A (110) film of VFeGa (about 10 Å thick, with Zn for the outermost Ga) was studied in r2SCAN (remark: doubtful), where its calculated band gap equals 0.00 eV.
ordered Si₀.₅Ge₀.₅Bi₃O₇ (space group C2) was studied in r2SCAN, where its calculated band gap equals 0.00 eV.
Within HISS, a (110) slab of Sc₄Zr₅ (space group I4/mmm) (6.7-Å-thick slab) is found to have a calculated band gap of 0.00 eV.
The (100) surface of NaBGeO4 (space group I-4) (9.6 Å film) was studied in mBEEF, where its calculated band gap equals 2.46 eV.
Within r²SCAN+SOC, a (110) slab of TiPdZn₂ (space group F4̄3m) (6.5-Å-thick slab) is found to have a calculated band gap of 0.00 eV.
Heusler ScCu₂Ga was studied in HISS, where its calculated band gap equals 0.00 eV.
BaMgAuGa₂ (space group Imm2) was studied in HSE06, where its calculated band gap equals 0.00 eV.
ordered In₂S₁.₅Se₁.₅ (space group Pm) was studied in HSE06+D3(BJ), where its calculated band gap equals 1.19 eV.
As measured, LaCoO3 (R-3c) has a band gap of 0.6 eV (rhombohedral distorted perovskite). Within HSEsol, LaCoO3 (space group R-3c) is found to have a calculated band gap of 2.47 eV.
A sheet of YFBr2 (space group Immm) (4 layers) was studied in HSEsol, where its calculated band gap equals 4.83 eV.
Within HSE06, CaCu4Sb2 (space group P42/mnm) is found to have a calculated band gap of 0.00 eV.
The (100) surface of Y2Cu2O5 (space group C2/m) (17.2 Å film) was studied in r²SCAN+D3(BJ), where its calculated band gap equals 0.00 eV.